Formula & Symmetry & System & Functional & Remark & Result & expt. \\
\hline
Co2B & I4/mcm & - & r²SCAN+rVV10 & - & N(E) within ~0.4 eV of EF 0.649 states/eV per atom; electron spin polarization in an energy window around EF -60.04 %; largest atomic spin magnetic moment 1.444 μB & ordered moment 0.76 μB (tetragonal I4/mcm, for Co, magnetization) \\
CdZn2O3 & Cc & neutral oxygen-site vacancy (V_O) (site 2 of 3), 36-atom cell, from the pure elements & MACE-MPA-0 (machine-learned potential) & - & formation energy E_f 3.74 eV & - \\
InBiO2 (10-10) surface & P63/mmc & 14.5 Å film & DFT (r2SCAN) & - & average distance from each atom to its closest neighbor 2.226 Å; geometric slab thickness excluding atomic radii 13.74 Å; smallest interatomic separation 2.113 Å & - \\
SrZn2GeSi & I4mm & - & DFT (r2SCAN) & - & heat of formation -0.39 eV/atom & - \\
Ni2AgSn & - & (100)-oriented film, about 9 Å thick ({0001} on the underlying hexagonal axes), with Sb for the outermost Sn & DFT (r2SCAN) & - & WF 4.51 eV & - \\
Sr5Bi2O2 & P4/mmm & Lu substituting for Sr (12-fold site), 1 in 20 & hybrid DFT (HSE06) & - & calculated maximum bandgap in the neighbourhood of the Fermi energy 1.032 eV; calculated gap between the highest occupied and lowest unoccupied levels 0.000 eV & - \\
Ti6CSb2 & Fm-3m & - & DFT (r2SCAN) & - & lattice parameter along the a axis 8.345 Å; density 6.204 g/cm3; average distance from each atom to its closest neighbor 2.310 Å; smallest interatomic separation 2.127 Å & - \\
Al4Zr2TiO12 & R-3 & - & AM05 & doubtful: it includes the strain energy of another functional's geometry & E_mix (ref. Al4Ti3O12 and Al4Zr3O12, both R-3) 31.48 meV per atom & - \\
InGa3AsSb3 & R3m & (11-20) surface, 8.6 Å film & PET-OMat-S (machine-learned potential) & - & surface energy σ 0.36 J m-2 & - \\
Si2CGe & Pmc21 & Al substituting for Si (site 1 of 4), 1 in 16 & DFT (PBEsol) & - & ΔE_sub -0.70 eV & - \\
BaCdS2 (0 0 1) surface & Pnma & 6.9 Å film & TASK & - & CBM depth below vacuum 2.55 eV & - \\
Y2Rh3Si & P63/mmc & (10-10) surface, 14.2 Å film & optB88-vdW & doubtful: it includes the strain energy of another functional's geometry & surface energy σ 1.86 J m-2 & - \\
NbIr & - & (101)-oriented film, about 9 Å thick & hybrid DFT (HSE06) & - & calculated VBM–CBM gap 0.00 eV & - \\
Mn2B & I4/mcm & oxygen-for-boron substitution (O_B), 12.5% O & PBEsol+DMFT & - & largest long-lived d-shell local moment in the paramagnetic state 0.581 μB; largest unscreened (instantaneous) d-shell local moment 2.121 μB & - \\
TiTa2W2Mo4 & C2/m & - & r²SCAN+SOC & doubtful: it includes the strain energy of another functional's geometry & heat of formation -0.14 eV/atom & - \\
Ca2CdAs2 & Cmc21 & - & DFT (PBEsol) & - & volume 24.6 Å³/atom & volume 25.44 Å³/atom (296 K, diffraction) \\
Sb5Se8 & F-43m & - & DFT (PBEsol) & - & compression modulus 31 GPa & - \\
bixbyite In2O3 & Ia-3 & manganese-for-indium substitution (Mn_In) (site 1 of 2), 1 in 16 & hybrid DFT (HSE06) & - & calculated gap between the highest occupied and lowest unoccupied levels 1.787 eV; total spin moment per cell 4 μB; largest atomic spin magnetic moment 3.822 μB & - \\
CaGe2P2 & C2/m & - & optB88-vdW & - & N(E) within ~0.4 eV of EF 0.101 states/eV per atom & - \\
Ca2PtGe2 & C2/m & neutral platinum-site vacancy (V_Pt), 30-atom cell & DFT (r2SCAN) & - & N(E) within ~0.4 eV of EF 0.399 states/eV per atom & - \\
ZrZnGa2 & P4/mmm & neutral Zr vacancy, 32-atom cell, from the pure elements & r²SCAN+SOC & doubtful & formation energy E_f 2.59 eV & - \\
ScTi7In2C4P2 & Cm & close pair & CHGNet 0.3.0 (machine-learned potential) & - & pair interaction energy (negative = attractive) 0.176 eV & - \\
tavorite-type LiNiSO4F & - & neutral interstitial oxygen (O_i), 32-atom cell, from the pure elements & DFT (PBEsol) & - & formation energy E_f 2.32 eV & - \\
Cd2Hg8S5Se5 & Cm & - & TM & doubtful: it includes the strain energy of another functional's geometry & heat of formation -0.20 eV/atom & - \\
InBiTe & Pnma & Sb substituting for Te, 1 in 8 & hybrid DFT (HSE06) & doubtful & calculated maximum bandgap in the neighbourhood of the Fermi energy 0.663 eV; total spin moment per cell 0.000 μB; largest atomic spin magnetic moment 0.000 μB & - \\
CaAg6Al6 & C2/m & - & optPBE-vdW & - & N(E) within ~0.4 eV of EF 0.298 states/eV per atom & - \\
Hf2TiS4Se2 & - & nanosheet & DFT (r2SCAN) & - & VBM depth below vacuum 6.10 eV & - \\
BSe & R-3m & nanosheet, 4 layers & r²SCAN+D3(BJ) & - & CBM depth below vacuum 2.86 eV & - \\
CaRhZn (0 1 0) surface & Pnma & 4.4 Å film & DFT (PBEsol) & - & surface energy σ 0.93 J m-2 & - \\
SrAg2GeS4 & I222 & - & optB88-vdW & doubtful: it includes the strain energy of another functional's geometry & heat of formation -0.90 eV/atom & - \\
LaZrSbO6 & P312 & nitrogen-for-oxygen substitution (N_O), 5.56% N & hybrid DFT (HSE06) & - & lattice parameter along the a axis 5.426 Å; c lattice constant 5.157 Å; average nearest-neighbor distance at the 2-coordinate dopant site 2.134 Å; ΔV_atom/V_atom 0.854 % & - \\
Pb2Sn4ZnHgSe8 & C2/m & - & vdW-DF2 & - & N(E) within ~0.4 eV of EF 0.252 states/eV per atom & - \\